First-principles data

Crystal	Space group	Case	expt.	Functional	Result
Zr3As4	I-43d, cubic	-	-	HSEsol	N(E) within ~0.4 eV of EF 0.146 states/eV per atom
cadmium metaborate (CdB2O4)	I4/m, tetragonal	-2.4% strain applied along the [001] axis	-	PBEsol	mean atomic volume 10.0 Å3/atom
ZnMoO3	R3c, rhombohedral	-	-	r2SCAN	N(E) within ~0.2 eV of EF 0.553 states/eV per atom
AlGaN2	P3m1, trigonal	-	-	GW (G0W0@LDA)	calculated lowest direct band-gap energy E_dir 4.355 eV
yttrium tantalate (YTaO4)	P-4m2, tetragonal	under 2.5 GPa	-	PBEsol	reciprocal of the direction-averaged inverse hole effective mass 1.318 m_0
Ta7Ru	I4/mmm, tetragonal	-	-	PBEsol	formation energy from the elements -0.13 eV/atom
In3Al3Se2Te4	Cm	-	-	rev-vdW-DF2	mean atomic volume 32.0 Å3/atom
Co4PdCu	P-6	on the lattice of Co4NiCu	-	LDA	N(E) within ~0.2 eV of EF 0.864 states/eV per atom; spin polarisation in the vicinity of the Fermi level -65.70 %; highest spin magnetic moment among all atomic sites 1.614 μB; E_MCA (positive: easy axis, negative: easy plane) 0.035 meV atom⁻¹; uniaxial magnetocrystalline anisotropy constant Ku (positive for easy axis) 0.559 MJ/m³; orbital moment of the most magnetic element 0.062 μB
In3VO7	R3m, rhombohedral	+1% equibiaxial strain in (0001)	-	PET-MAD-S 1.6+D3(BJ) (machine-learned potential)	strain energy Es 0.635 meV atom⁻¹; average in-plane stress (tensile positive) 0.700 GPa
HfFePd6	P4/mmm, tetragonal	-0.8% equibiaxial strain in (001)	-	PBEsol	mean atomic volume 14.7 Å3/atom
NaCl-type yttrium monoselenide	-	-	volume 23.76 Å³/atom (diffraction)	HSE06	mean atomic volume 23.6 Å3/atom
Zn4SSe2Te	Pmm2, orthorhombic	-	-	PBEsol	electron effective mass m* 0.10 m_0